First-principles data

CdHg3S2Se2 in P3m1 by PBEsol -> formation energy per atom -0.28 eV/atom
trigonal Pb2Si4C3Ge3 in No. 156 by LDA -> atomic volume 17.3 Å³ per atom
trigonal CaMn2As2 in No. 164, (0001) in-plane biaxial strain of +1% by PBE -> atomic volume 21.2 Å³ per atom
β-cupric pyrophosphate, (100) in-plane biaxial strain of +1% by PBEsol (remark: not the ground state) -> atomic volume 11.2 Å³ per atom [expt.: unstrained Cu2P2O7 (C2/m): volume 10.91 Å³/atom (diffraction)]